Mg<sub>2</sub>CuZnO<sub>4</sub> in P4/mmm, No. 123 by LDA -> cell volume per atom 9.2 Å³ per atom
MoTi<sub>2</sub>NbN<sub>4</sub> in P2/m, No. 10 by PET-MAD-S 1.6 (machine-learned potential) -> cell volume per atom 9.9 Å³ per atom
TiN (titanium mononitride), under uniaxial strain of -2% in the [001] direction by MEAM (force field) -> cell volume per atom 9.4 Å³ per atom [experiment: unstrained TiN (Fm-3m): volume = 9.49 Å³/atom (diffraction)]
Co<sub>7</sub>Ni in Pmm2, No. 25, biaxial ε<sub>∥</sub> = +0.75%, (001) plane by MEAM (force field) -> cell volume per atom 11.1 Å³ per atom
fluorite-type Al<sub>2</sub>Cu by BLYP -> cell volume per atom 17.0 Å³ per atom [experiment: Al2Cu (I4/mcm): volume = 14.96 Å³/atom (diffraction)]
Cd<sub>2</sub>ZnS<sub>2</sub>Se in Imm2, No. 44, biaxial ε<sub>∥</sub> = -1.6%, (010) plane by Stillinger-Weber (force field) -> cell volume per atom 23.6 Å³ per atom
MgCdSe2 in P3m1 by PBEsol -> cell volume per atom 27.1 Å³ per atom
Zr<sub>4</sub>AlN<sub>3</sub> in P6<sub>3</sub>/mmc, No. 194 by PET-MAD-S 1.6 (machine-learned potential) -> cell volume per atom 14.3 Å³ per atom